Computed values

crystal & symmetry & system & experiment & method & remark & result \\
\hline
Mg2Mo3O8 & P63mc & Cd substituting for Mo, 1 in 6 & - & r²SCAN+D3(BJ)-ATM & doubtful: this method may have relaxed the cell to another structure than the given one & calculated largest E$_{g}$ near the Fermi energy 0.785 eV; calculated HOMO-LUMO gap 0.785 eV \\
tetragonal GeS$_{2}$ & P4$_{2}$/nmc & substitutional Co impurity at the Ge site, 1 of 8 replaced & undoped GeS2 (amorphous): optical gap = 3.07 eV & DD-r²SCANH & doubtful: the moment doesn't fit the electron count, so bands are partly filled on this k-mesh & calculated largest E$_{g}$ near the Fermi energy 0.650 eV; calculated HOMO-LUMO gap 0.000 eV; total spin moment m$_{s}$ of the cell 2.5 μ_B; maximum site-projected spin moment 2.253 μ_B \\
CuSiO3 & Pmma & Te substituting for Cu, 1 in 8 & undoped CuSiO3 (dehydrated dioptase, R-3): band gap = 3.52 eV (powder, 300 K, UV-VIS reflectance) & rVV10 & not the ground state & calculated largest E$_{g}$ near the Fermi energy 0.519 eV; calculated HOMO-LUMO gap 0.000 eV \\
BaLa2ZnO5 & I4/mcm & Pb substituting for Ba, 1 in 4 & BaLa2ZnO5 (I4/mcm): optical gap = 4.7 eV (roughly, from a Tauc plot for an indirect gap, at an unstated temperature, by diffuse reflectance, on a powder) & DFT-LDA & - & calculated largest E$_{g}$ near the Fermi energy 3.224 eV; calculated HOMO-LUMO gap 3.224 eV \\
trigonal WMoS$_{2}$Te$_{2}$ & P-3m1 & - & - & r²SCAN0 & - & calculated largest E$_{g}$ near the Fermi energy 0.529 eV; calculated HOMO-LUMO gap 0.529 eV \\
monoclinic InSbSe & Cm & - & - & GW (G0W0@r²SCAN) & - & calculated largest E$_{g}$ near the Fermi energy 1.711 eV; calculated HOMO-LUMO gap 1.711 eV \\
InS & Pnnm & Rh substituting for In, 1 in 16 & undoped InS (orthorhombic, Pnnm): band gap = 2.11 eV (single crystal, 10 K, optical absorption) & HSE & - & calculated largest E$_{g}$ near the Fermi energy 1.773 eV; calculated HOMO-LUMO gap 1.773 eV \\
rhombohedral Na$_{2}$Mn$_{3}$Cl$_{8}$ & R-3m & substitutional Se impurity at the Cl site (3-fold site), 1 of 16 replaced & - & MN15 & - & calculated largest E$_{g}$ near the Fermi energy 2.979 eV; calculated HOMO-LUMO gap 0.000 eV; total spin moment m$_{s}$ of the cell 29 μ_B; maximum site-projected spin moment 4.579 μ_B \\
Mo4S5Te3 & Pm & Sb substituting for Te (site 1 of 3), 1 in 6 & - & rVV10 & doubtful: the moment doesn't fit the electron count, so bands are partly filled on this k-mesh & calculated largest E$_{g}$ near the Fermi energy 0.462 eV; calculated HOMO-LUMO gap 0.000 eV \\
SrCu2O2 & I41/amd & B substituting for Cu, 12.5% B & undoped SrCu2O2 (I41/amd): band gap = 3.3 eV (298 K) & r²SCAN & - & calculated largest E$_{g}$ near the Fermi energy 1.424 eV; calculated HOMO-LUMO gap 1.424 eV \\
monoclinic Pb$_{4}$Sn$_{3}$S$_{4}$Se$_{3}$ & Cm & neutral Sn monovacancy (site 3 of 3), periodic cell with 42 atoms & - & HSE & doubtful: the cells may differ in a second way, such as a distortion that only some of them made, so their differences needn't come from the stated change & calculated largest E$_{g}$ near the Fermi energy 0.692 eV; calculated HOMO-LUMO gap 0.692 eV \\
CdI2-type SiS2 & P-3m1 & Mn substituting for Si, 1 in 9 & - & DD-RSH-CAM & - & calculated largest E$_{g}$ near the Fermi energy 1.687 eV; calculated HOMO-LUMO gap 1.687 eV; total spin moment m$_{s}$ of the cell 3 μ_B; maximum site-projected spin moment 3.923 μ_B \\
monoclinic YScInN$_{3}$ & C2 & substitutional Cd impurity at the In site (site 1 of 2), 1 of 6 replaced & - & GGA-PBEsol & - & calculated largest E$_{g}$ near the Fermi energy 1.564 eV; calculated HOMO-LUMO gap 0.000 eV \\
trigonal RbMnO$_{6}$I & P312 & neutral O monovacancy, periodic cell with 27 atoms & - & HSE & - & calculated largest E$_{g}$ near the Fermi energy 1.973 eV; calculated HOMO-LUMO gap 1.973 eV; total spin moment m$_{s}$ of the cell 9 μ_B; maximum site-projected spin moment 2.957 μ_B \\
monoclinic Li$_{2}$PbGeS$_{3}$Se & Cm & neutral antisite Se on the Pb sublattice, periodic cell with 32 atoms & - & HSE & - & calculated largest E$_{g}$ near the Fermi energy 2.279 eV; calculated HOMO-LUMO gap 2.279 eV \\
wurtzite-stannite Cu$_{2}$CdSnS$_{4}$ & - & - & Cu2CdSnS4 (I-42m): band gap = 1.45 eV & HISS & doubtful & calculated largest E$_{g}$ near the Fermi energy 1.905 eV \\
Na3TaS4 & I-42m & - & - & HSE & - & calculated largest E$_{g}$ near the Fermi energy 3.812 eV; calculated HOMO-LUMO gap 3.812 eV \\
monoclinic La$_{2}$Ti$_{2}$SiO$_{9}$ & C2/m & substitutional In impurity at the Ti site (site 1 of 2), 1 of 4 replaced & - & HSE & doubtful & calculated largest E$_{g}$ near the Fermi energy 3.646 eV; total spin moment m$_{s}$ of the cell 1 μ_B \\
tetragonal ordered Hg$_{0.2}$Zn$_{0.8}$S & I-4 & - & - & WC & - & calculated largest E$_{g}$ near the Fermi energy 1.561 eV; calculated HOMO-LUMO gap 1.561 eV \\
cubic Fr$_{2}$LiInCl$_{6}$ & Fm-3m & neutral Fr monovacancy, periodic cell with 30 atoms & - & vdW-DF2 & doubtful: the moment doesn't fit the electron count, so bands are partly filled on this k-mesh & calculated largest E$_{g}$ near the Fermi energy 2.764 eV; calculated HOMO-LUMO gap 0.000 eV \\
wurtzite-stannite CZGS & Pmn2_1 & platinum atom occupying a copper lattice site (Pt(Cu)), 1 in 8 & undoped Cu2ZnGeS4 (Pmn21): band gap = 2.07 eV (10 K, polarized absorption) & HSE & doubtful & calculated largest E$_{g}$ near the Fermi energy 1.039 eV \\
bixbyite Y$_{2}$O$_{3}$ & - & substitutional As impurity at the O site, 1 of 24 replaced & undoped Y2O3 (Ia-3): band gap = 5.5 eV & evGW@r²SCAN & - & calculated largest E$_{g}$ near the Fermi energy 2.631 eV; calculated HOMO-LUMO gap 2.631 eV \\
trigonal Mg$_{3}$Cd$_{2}$HgTe$_{6}$ & P3m1 & - & - & DSH & - & calculated largest E$_{g}$ near the Fermi energy 1.796 eV; calculated HOMO-LUMO gap 1.796 eV \\
monoclinic Pb$_{4}$S$_{2}$SeTe & Pm & - & - & HSE & - & calculated largest E$_{g}$ near the Fermi energy 0.681 eV; calculated HOMO-LUMO gap 0.681 eV \\
reidite (ZrSiO4) & I41/a & Ru substituting for Zr, 1 in 4 & undoped ZrSiO4 (body-centred tetragonal, I41/amd): band gap = 6.5 eV (approximate experimental value) & DSH & doubtful & calculated largest E$_{g}$ near the Fermi energy 3.798 eV \\
orthorhombic GaAl$_{5}$Sb$_{6}$ & Pmm2 & neutral antisite Ga on the Sb sublattice (site 1 of 4), periodic cell with 48 atoms & - & r²SCAN+D3(BJ) & - & calculated largest E$_{g}$ near the Fermi energy 1.053 eV; calculated HOMO-LUMO gap 0.000 eV \\
HfTe$_{5}$ & - & nanosheet & - & HSE & doubtful & calculated largest E$_{g}$ near the Fermi energy 0.837 eV; calculated HOMO-LUMO gap 0.837 eV \\
Ruddlesden-Popper Ba$_{2}$SnO$_{4}$ & I4/mmm & substitutional Sr impurity at the Ba site, 1 of 10 replaced & - & HSE & - & calculated largest E$_{g}$ near the Fermi energy 4.463 eV; calculated HOMO-LUMO gap 4.463 eV \\
BaWN3 & C2/m & O substituting for N (next to 1 N), 1 in 18 & - & GGA-PBEsol & - & calculated largest E$_{g}$ near the Fermi energy 0.458 eV; calculated HOMO-LUMO gap 0.000 eV \\
monoclinic CaV$_{2}$O$_{5}$ & P2$_{1}$/m & substitutional Br impurity at the O site (next to 3 V), 1 of 20 replaced & - & HSE & - & calculated largest E$_{g}$ near the Fermi energy 1.667 eV; calculated HOMO-LUMO gap 1.667 eV; total spin moment m$_{s}$ of the cell 1 μ_B; maximum site-projected spin moment 1.445 μ_B \\
monoclinic Y$_{3}$Sc$_{4}$InN$_{8}$ & Cm & neutral Sc monovacancy (site 1 of 4), periodic cell with 32 atoms & - & TPSSh & doubtful: the moment doesn't fit the electron count, so bands are partly filled on this k-mesh & calculated largest E$_{g}$ near the Fermi energy 1.062 eV; calculated HOMO-LUMO gap 0.000 eV; total spin moment m$_{s}$ of the cell 1.5 μ_B; maximum site-projected spin moment 0.260 μ_B \\
tetragonal NaAgIn$_{2}$Te$_{4}$ & I-42m & - & - & HSE & - & calculated largest E$_{g}$ near the Fermi energy 1.053 eV; calculated HOMO-LUMO gap 1.053 eV \\